Q: What does MACE-MPA-0+D3(BJ) (machine-learned potential) give for ZnSn5O6 in Cm?
A: The cell volume per atom is 18.1 Å³/atom.

Task: estimate the EAM (force field) result for dhcp Co.
Answer: relative energy E_rel (reference: I4/mmm structure) -59.80 meV/atom

Q: What does GW (G0W0@PBE) give for hexagonal LiO in P6₃/mmc, hexagonal (+1% [112̄0] uniaxial strain)?
A: The calculated direct band gap is 5.319 eV.
Experimentally, unstrained LiO (P63/mmc) has an optical gap of 3.0 eV (powder, 295 K, UV/Vis diffuse reflectance).

Q: What does LDA give for tetragonal BaMoSb₂ in I4/mmm, tetragonal (remark: doubtful: it includes the strain energy of another functional's geometry)?
A: The formation energy from the elements is -0.40 eV atom⁻¹.

Task: estimate the PET-OMat-S (machine-learned potential) result for orthorhombic Fe₃Pt₃Pd₂Ni₄ in Pmm2, orthorhombic.
Answer: cell volume per atom 13.1 Å³/atom

Q: What does MACE-MPA-0 (machine-learned potential) give for Rb6GaAlO6 in Cm (-1.2% biaxial strain in the (001) plane)?
A: The cell volume per atom is 20.5 Å³/atom.

Task: estimate the PBE result for tetragonal LaYAl₂O₆ in P4/mmm, tetragonal.
Answer: cell volume per atom 10.7 Å³/atom

Task: estimate the SevenNet-0 (machine-learned potential) result for tetragonal Cu₂HgO₄ in I4₁/amd, tetragonal.
Answer: cell volume per atom 12.7 Å³/atom

Task: estimate the PBEsol result for rhombohedral GaAlN₂ in R3m, rhombohedral (strained +6.75% in shear between [112̄0] and [11̄00]).
Answer: wavenumber of the lowest-lying optical phonon at the Brillouin zone centre (negative if imaginary) 172.3 1/cm

Q: What does PBEsol give for InB2AlN4 in P3m1?
A: The wavenumber of the lowest-lying optical phonon at the Brillouin zone centre (negative if imaginary) is 99.29 1/cm.

Task: estimate the PET-OMat-S (machine-learned potential) result for hexagonal Zr₅CuSn₃ in P6₃/mcm, hexagonal (+3% [0001] uniaxial strain).
Answer: cell volume per atom 21.6 Å³/atom

Task: estimate the HSE06 result for a two-dimensional structure of GeInSbTe₄ (in the GeBiSbTe₄ lattice) (remark: doubtful: the step to a band edge, which was taken from another method's bands, may not hold here).
Answer: calculated band-gap energy 0.00 eV